| formula | symmetry | system | theory | remark | result | experiment |
|---|---|---|---|---|---|---|
| Cu3Rh2 | I4/mmm | at 16 GPa | PET-OMat-S (machine-learned potential) | without LO-TO splitting | maximum zone-center phonon frequency (no LO-TO splitting) 289 cm⁻¹ | - |
| MoPt5 | Cmmm | keeping the FePt5 lattice | DFT-PBEsol | - | calculated band gap 0.0 eV | - |
| BeSiSb2 | I-42d | - | PET-OMAD-S (machine-learned potential) | - | G_Hill 36.52 GPa; Young's modulus (Voigt–Reuss–Hill average) 90.78 GPa; elastic modulus C11 92.67 GPa; elastic modulus C12 41.70 GPa; elastic modulus C13 41.95 GPa; elastic modulus C33 92.60 GPa | - |
| O4RhW | Cmmm | - | DFT-HSE06 | - | cell volume per atom 11 Å³/atom | - |
| CsCl-type CdO | - | - | WC | - | cell volume per atom 12 Å³/atom | CdO (Fm-3m): volume 12.94 Å³/atom (diffraction) |
| InNSr | P4/nmm | - | PET-MAD-S 1.6 (machine-learned potential) | without LO-TO splitting | maximum zone-center phonon frequency (no LO-TO splitting) 617 cm⁻¹ | - |
| Al2O11Si3Sn | P1 | - | r²SCAN+D3(BJ) | without LO-TO splitting | maximum zone-center phonon frequency (no LO-TO splitting) 1119 cm⁻¹ | - |
| Au2MgSc | P4/mmm | - | DFT-PBEsol | - | formation energy per atom -0.7 eV/atom | - |
| Cs2O4Te | I4/mmm | - | PET-OMat-S (machine-learned potential) | - | bulk modulus B0 46 GPa | - |
| CoGa2 | P4/mmm | +2% biaxial strain in the (110) plane | DFT-PBEsol | - | resistivity ρ at 300 K 11 uOhm cm | - |
| GeSiTi | Fdd2 | - | DFT-PBEsol | - | cell volume per atom 15 Å³/atom | - |
| tetradymite Bi2STe2 | - | applied [11-20]–[0001] shear of +3.6% | r²SCAN+rVV10 | - | ΔE vs. the undeformed cell 2.035 meV per atom; shear stress 0.555 GPa | - |
| GaIn2O6Y | P-6m2 | - | DFT-r2SCAN | - | mass density 6.136 g cm⁻³; avg. NN distance rNN 2.077 angstrom; cell parameter a 3.514 angstrom; unit-cell parameter c 12.26 angstrom; average Y-site bond length (5 nearest neighbors) 2.134 angstrom | - |
| Al2Cu2S3Te | C2 | - | PET-MAD-S 1.6 (machine-learned potential) | without LO-TO splitting | maximum zone-center phonon frequency (no LO-TO splitting) 419 cm⁻¹ | - |
| 3R-S2Ta | - | (0001) biaxial strain, ε = -1% | HSE06+D3(BJ) | - | cell volume per atom 18 Å³/atom | unstrained S2Ta (Fmm2): volume 35.06 Å³/atom (diffraction) |
| MgLaZnIn | F-43m | - | MACE-MPA-0 (machine-learned potential) | - | longitudinal wave velocity of the polycrystalline aggregate 3.503 km s⁻¹; polycrystalline transverse sound velocity 1.836 km s⁻¹; Debye temperature ΘD from the average sound velocity 210.9 K | - |
| RbBrCl2 | P63/mmc | - | PBEsol+D4 | - | effective mass of electrons 1.21 mₑ | - |
| AlGaSc | Pmma | - | DFT (LDA) | - | density of states within about 0.2 eV of the Fermi energy 0.402 states/eV per atom | - |
| AlCoIrTa | P4mm | - | DFT-r2SCAN | - | cell volume per atom 14 Å³/atom | - |
| AgPt | P-6m2 | - | SevenNet-0 (machine-learned potential) | - | formation energy per atom 0.0 eV/atom | - |
| AuSr2 | I4/mcm | - | HISS | - | density of states within about 0.2 eV of the Fermi energy 0.661 states/eV per atom | - |
| BGaP2 | P3m1 | - | DFT-PBEsol | - | G_Hill 72.04 GPa; Young's modulus (Voigt–Reuss–Hill average) 177.4 GPa; elastic modulus C11 196.0 GPa; elastic modulus C12 66.41 GPa; elastic modulus C13 41.92 GPa; elastic modulus C33 307.1 GPa | - |
| AuV8 | I4/mmm | (001) biaxial strain, ε = -1% | DFT-PBEsol | - | lowest zone-centre optic mode frequency (negative when imaginary) 123.2 cm⁻¹ | - |
| ZrNbP | I4/mmm | - | DFT-HSE06 | - | elastic modulus C44 90.50 GPa; Hill-averaged Poisson ratio 0.333 | - |